Computed values

When NiWO4 (monoclinic wolframite, P2/c) is measured, a = 4.599, c = 4.907 Å (diffraction, on the paper's own axes). At the r²SCAN level, wolframite nickel tungstate (FM state) shows a lattice constant a of 4.586 Å, a lattice constant b of 5.663 Å, a lattice constant c of 4.920 Å, a density of 7.968 g/cm³, a mean distance to the nearest neighbour of 1.883 Å and a β of the conventional cell of 90.06 °.
At the GGA-PBE level, Mg4LaFe [P-62m] shows a lattice constant a of 10.40 Å and a lattice constant c of 4.474 Å.
At the GGA-PBEsol level, SrMn2P2 [P-3m1, No. 164] shows a lattice constant a of 3.772 Å, a lattice constant c of 7.054 Å, a density of 4.956 g/cm³ and a mean distance to the nearest neighbour of 2.384 Å.
When Sr2CrWO6 (Fm-3m) is measured, a = 7.82 Å (polycrystal, X-ray Rietveld refinement). At the GGA-PBEsol level, double perovskite Sr2CrWO6 shows a lattice constant a of 7.789 Å, a density of 7.128 g/cm³ and a mean distance to the nearest neighbour of 2.108 Å.
At the GGA-PBEsol level, Ir2Ni2SiGe3 [Pm] (at 4 GPa) shows a lattice constant a of 5.398 Å, a lattice constant b of 3.428 Å, a lattice constant c of 5.912 Å, a density of 11.35 g/cm³, a mean distance to the nearest neighbour of 2.358 Å and a shortest distance from Ge to its first shell of neighbours of 2.349 Å.
According to GGA-PBEsol, CuInSn2P4 [I-4, No. 82] has a lattice constant a of 5.694 Å, a lattice constant c of 11.38 Å, a density of 4.856 g/cm³ and a mean distance to the nearest neighbour of 2.372 Å.
Experiment gives TiN (Fm-3m) a = 4.249 Å and a density of 5.44 g/cm³ (cubic, theoretical density). At the GGA-PBEsol level, rock-salt TiN [Fm-3m] shows a lattice constant a of 4.204 Å, a density of 5.531 g/cm³, a mean distance to the nearest neighbour of 2.102 Å, a shortest distance from N to its first shell of neighbours of 2.102 Å and a longest distance from N to its first shell of neighbours of 2.102 Å.
Measurements on TiSi2 (Fddd) find a = 4.8, b = 8.268, c = 8.552 Å (diffraction, on the paper's own axes). Measurements on unstrained TiSi2 (orthorhombic, Fddd) find a density of 4 g/cm³. At the GGA-PBEsol level, C54 titanium disilicide (under uniaxial strain of -1% in the [001] direction) shows a lattice constant a of 4.780 Å, a lattice constant b of 8.196 Å, a lattice constant c of 8.423 Å, a density of 4.188 g/cm³, a mean distance to the nearest neighbour of 2.510 Å and a shortest distance from Ti to its first shell of neighbours of 2.522 Å.